DFT results

Q: What does BEEF-vdW give for Al6PSb5 [Pmmm, #47]?
A: The atomic volume is 21.5 A^3/atom.

Q: What does r2SCAN+rVV10 give for TlI-type SnS (+1.6% uniaxial strain along [010])?
A: The atomic volume is 24.2 A^3/atom.
Experimentally, unstrained SnS (Pnma) has a volume of 24.54 Å³/atom (diffraction).

Task: estimate the SevenNet-0 (machine-learned potential) result for Fe4Co3 [I4/mmm, #139] (at 12 GPa).
Answer: atomic volume 9.8 A^3/atom

Q: What does N12 give for ZrSc5Ru8In2 [P2/m, #10]?
A: The atomic volume is 16.1 A^3/atom.

Task: estimate the SevenNet-0 (machine-learned potential) result for Co2Al5 [P63/mmc] (+0.8% biaxial strain in the (11-20) plane).
Answer: atomic volume 13.9 A^3/atom
Measurements on unstrained Co2Al5 (P63/mmc) find a volume of 13.67 Å³/atom (diffraction).

Task: estimate the optB88-vdW result for B5H9 [I4mm, #107].
Answer: atomic volume 8.7 A^3/atom
As measured, it has a volume of 9.85 Å³/atom (diffraction).

Q: What does PET-OMat-S (machine-learned potential) give for TiSn3S6Se2 [C2, #5]?
A: The atomic volume is 24.3 A^3/atom.

Task: estimate the GGA-PBEsol result for NaBaLaBr6 [P3, #143] (-0.5% biaxial strain in the (0001) plane).
Answer: atomic volume 29.5 A^3/atom

Q: What does DFT-LDA give for TlPbGeO3F [P-6m2] (at 10 GPa)?
A: The atomic volume is 16.4 A^3/atom.

Task: estimate the MEAM (force field) result for CoPd3 [R-3m] (at 5 GPa).
Answer: atomic volume 13.6 A^3/atom

Task: estimate the PET-MAD-S 1.6 (machine-learned potential) result for AgAl6Sn [P4/mmm, #123].
Answer: atomic volume 17.3 A^3/atom

Q: What does MACE-MPA-0 (machine-learned potential) give for Ti3ZrBi2P2 [P-6m2]?
A: The atomic volume is 19.6 A^3/atom.

Task: estimate the GGA-PBEsol result for Nb3Si2 [P4/mbm, #127] (-1.6% biaxial strain in the (100) plane).
Answer: atomic volume 15.3 A^3/atom

Task: estimate the r²SCAN result for SrMg6Zn4 [P-6m2, #187].
Answer: atomic volume 21.1 A^3/atom

Q: What does GGA-PBEsol give for La5Y3Sb8 [R-3m, #166]?
A: The atomic volume is 31.7 A^3/atom.

Q: What does GGA-PBEsol give for LaZn2GaAl [Imm2, #44] (+1% biaxial strain in the (001) plane)?
A: The atomic volume is 19.4 A^3/atom.

Task: estimate the AM05 result for PtAu [R-3m, #166].
Answer: atomic volume 15.8 A^3/atom

Q: What does r²SCAN give for Na2TlPTe4 [I-42m, #121]?
A: The atomic volume is 34.8 A^3/atom.

Task: estimate the DFT-LDA result for Ba2BiTaO6 [C2/m, #12] (+0.75% uniaxial strain along [001]).
Answer: atomic volume 15.2 A^3/atom

Q: What does r²SCAN give for AgAlPbO4 [I-4]?
A: The atomic volume is 16.6 A^3/atom.

Task: estimate the PET-OMAD-S (machine-learned potential) result for Cu4Al2InBS8 [C2, #5] (+1% biaxial strain in the (001) plane).
Answer: atomic volume 17.7 A^3/atom

Q: What does SCAN give for Pb3MgS4 [P4/mmm, #123] (+1% biaxial strain in the (001) plane)?
A: The atomic volume is 25.1 A^3/atom.

Task: estimate the r²SCAN result for TaPd2Cu [Fmmm, #69].
Answer: atomic volume 14.6 A^3/atom

Task: estimate the r²SCAN result for MgIr2Sn2 [P-3m1, #164].
Answer: atomic volume 18.8 A^3/atom